crystal & space group & system & measured & functional & remark & result \\
\hline
tetragonal Ti$_{4}$MoN$_{4}$ & I4/m & (1 0 0) slab, 9.9 Å thin film & - & r2SCAN+SOC & doubtful: it includes the strain energy of another functional's geometry & E$_{surf}$ 2.42 J m-2 \\
hexagonal Nb$_{6}$CuAsP & P$\bar{6}$ & - & - & MS-PBEl & - & DOS within ~0.4 eV of E$_{F}$ 0.757 states/eV per atom \\
trigonal ScZr$_{3}$Zn$_{8}$ & P3m1 & tantalum substituting for zirconium (next to 12 Zn and 4 Zr), 1 of 9 replaced & - & TM & - & DOS within ~0.4 eV of E$_{F}$ 0.905 states/eV per atom \\
AgCl & R3m & (11-20) surface, 6.3 Å film & bulk AgCl (Fm-3m): smallest direct gap = 5.15 eV & HSE06 & - & computed min. direct gap 3.193 eV \\
rhombohedral Hf$_{3}$S$_{3}$Se$_{2}$Te & R3 & nanosheet, thickness 1 layer & - & r2SCAN+rVV10 & - & ionization potential (IP) 5.71 eV \\
MnAuCuAl & F-43m & (110) surface, 4.3 Å film & - & PBEsol & - & WF 4.61 eV \\
Mg3Ag3Zn2 & Immm & (100) surface, 8.3 Å film & - & r2SCAN & - & E$_{surf}$ 1.04 J m-2 \\
triclinic CoIrSb$_{2}$O$_{8}$ & P$\bar{1}$ & - & - & PET-OMat-S (machine-learned potential) & - & bulk modulus B 93 GPa \\
TiMoCN & P3 & neutral N vacancy, 36-atom cell & - & PBEsol & - & DOS within ~0.4 eV of E$_{F}$ 0.424 states/eV per atom \\
Mo4SSe6Te & Pm & neutral Mo vacancy (site 4 of 4), 24-atom cell, from the pure elements & - & HSE06+D3(BJ) & doubtful: it includes the strain energy of another functional's geometry & energy of formation 5.90 eV \\
tetragonal MoPt$_{2}$Cu & P4/mmm & - & - & PBEsol & - & DOS within ~0.2 eV of E$_{F}$ 0.546 states/eV per atom; mean Fermi speed 5.295 10⁵ m/s; Voigt–Reuss–Hill shear modulus 121.2 GPa; aggregate Young's modulus Y (VRH) 313.6 GPa; elastic tensor component C$_{11}$ 460.1 GPa; elastic tensor component C$_{12}$ 118.6 GPa \\
U2Co3Si & P63/mmc & (10-10) surface, 8.7 Å film & - & PBEsol & - & E$_{surf}$ 2.53 J m-2 \\
hexagonal TaW$_{3}$N$_{4}$ & P$\bar{6}$m2 & (11$\bar{2}$0) slab, 5.7 Å thin film & - & PBEsol & - & computed band gap 0.00 eV \\
Pt8In & I4/mmm & - & - & LAK & - & DOS within ~0.4 eV of E$_{F}$ 0.900 states/eV per atom \\
NaBiF6 & R-3 & neutral F vacancy, 32-atom cell, from the pure elements & - & SevenNet-l3i5 (machine-learned potential) & - & energy of formation 2.16 eV \\
orthorhombic Pd$_{2}$Au$_{5}$Zn & Pbam & - & - & r2SCAN & - & a 5.748 angstrom; unit-cell parameter b 11.47 angstrom; c-axis lattice parameter 3.973 angstrom \\
η2-AlCu & C2/m & - & - & BEEF-vdW & - & DOS within ~0.4 eV of E$_{F}$ 0.208 states/eV per atom \\
monoclinic HgPtCl$_{6}$ & C2/m & nanosheet, 2-layer stack & - & r2SCAN & - & CBM depth below vacuum 5.41 eV \\
trigonal Ta$_{2}$Nb$_{2}$CN & P3m1 & (11$\bar{2}$0) slab, 4.7 Å thin film & - & HSE06 & - & computed band gap 0.00 eV \\
AuCu & Pmma & neutral Au-on-Cu antisite, 32-atom cell & - & r2SCAN+rVV10 & - & DOS within ~0.4 eV of E$_{F}$ 0.271 states/eV per atom \\
tetragonal Co$_{3}$NiSi$_{4}$ & P4/mmm & - & - & PBEsol & - & a 3.906 angstrom; c-axis lattice parameter 5.575 angstrom \\
cubic HfMoFe$_{4}$ & F$\bar{4}$3m & - & - & r2SCAN & - & a 6.919 angstrom \\
HfZr2Ti2N5 & I4mm & (110) surface, 8.9 Å film & - & HSE06 & doubtful: it includes the strain energy of another functional's geometry & E$_{surf}$ 1.40 J m-2 \\
monoclinic lithium triniobate (LiNb$_{3}$O$_{8}$) & P2$_{1}$/c & - & band gap = 3.76 eV (powder, diffuse reflectance) & AM05 & - & computed band gap 3.15 eV \\
orthorhombic RbH$_{2}$OF & Pnma & (0 1 0) slab, 4.1 Å thin film & - & PET-OMat-S (machine-learned potential) & doubtful: the cells may differ in a second way, such as a distortion that only some of them made, so their differences needn't come from the stated change & E$_{surf}$ 0.20 J m-2 \\
Ta4Nb3 & R-3m & (0001) surface, 13.2 Å film & - & LDA & doubtful: it includes the strain energy of another functional's geometry & E$_{surf}$ 2.87 J m-2 \\
rhombohedral Y$_{4}$PdAg$_{2}$Ga & R$\bar{3}$m & - & - & PBEsol & - & mean atomic volume 22.2 A^3/atom \\
zircon-type scandium vanadate & I4$_{1}$/amd & germanium substituting for oxygen, 1 of 24 replaced & undoped ScVO4 (I41/amd): optical gap = 3.49 eV (77 K, lowest band of the luminescence excitation spectrum) & PBEsol & doubtful: the moment doesn't fit the electron count, so bands are partly filled on this k-mesh & computed width of the largest electronic gap close to E$_{F}$ 1.460 eV; computed highest occupied to lowest unoccupied eigenvalue gap 0.000 eV \\
Ti4AuGaC2 & P-6m2 & (11-20) surface, 4.6 Å film & - & MACE-MPA-0 (machine-learned potential) & - & E$_{surf}$ 2.08 J m-2 \\
Ti2Te3 & C2/m & - & - & r2SCAN & - & mean atomic volume 25.5 A^3/atom \\
tetragonal HfZrCN & P4mm & neutral carbon vacancy (next to 5 Hf and 1 Zr), 48-atom cell, μ$_{i}$ = μ$_{i}$(pure element) & - & r2SCAN & - & energy of formation 2.12 eV \\
L12 TiIr3 & Pm-3m & (311) surface, 4.6 Å film & - & vdW-DF-C09 & - & WF 4.41 eV \\